First-principles data

Calculations on KTbTl4Pb2 (space group P4/mmm) with r2SCAN yield a density of 10.24 g/cm³ and a states at Fermi level of 0.504 per eV per atom. With HSE06, we obtain for As1 F4 Tl1 (space group P2$_{1}$/m) (remark: without LO-TO splitting) a top optical phonon of 640 cm⁻¹. Calculations on reedmergnerite (NaSi$_{3}$BO$_{8}$) with r2SCAN+rVV10 yield a static permittivity of 5.7. Calculations on LiPt3Cd2 (space group P4/mmm) with PBEsol yield a net moment of 0.00 μB per atom. With r2SCAN+rVV10, we obtain for As1 Te3 Y2 (space group P-4m2) an energy of formation of -1.39 eV per atom. With r2SCAN, we obtain for ScTiGe (space group I4/mmm) a largest atomic moment of 0.91 μB, a magnetisation of 0.34 T, a size of the spin polarisation at Fermi level of 42 % and a lead of parallel spins over the best other order of 34 meV per magnetic atom. With the learned potential PET-MAD, at its own relaxed structure and not DFT's, we obtain for Nb2Te (space group P4/mmm) a volume in a learned potential, at its own relaxed structure of 21.86 Å³ per atom, a formation energy in a learned potential, at its own relaxed structures of -0.343 eV per atom and an energy above rivals in a learned potential, at its own relaxed structures of 9 meV per atom. Experimentally, LaZn3P3 (P63/mmc) has a band gap of 0.4 eV (hexagonal ScAl3C3-type, powder, UV-Vis diffuse reflectance). With HSE06, we obtain for LaZn3P3 (space group P63/mmc) a calculated band gap of 0.60 eV. With r2SCAN, of the electrons alone, at long wavelengths, we obtain for natrotantite (Na$_{2}$Ta$_{4}$O$_{11}$) a refractive index of 2.183 and a birefringence of 0.069. With vdW-DF3-opt2, we obtain for H2 K1 N1 (space group P2$_{1}$/m) a net moment of 0.00 μB per atom. With r2SCAN, we obtain for Ga1 Li1 O8 Rh4 (space group F-43m) a density of 6.73 g/cm³, an energy above competing phases of 11 meV/atom and a cohesive energy of 4.75 eV/atom. Calculations on TbAuSi (space group P63mc) with PBEsol, harmonic yield a mean force constant of Au by PBEsol of 117 N/m.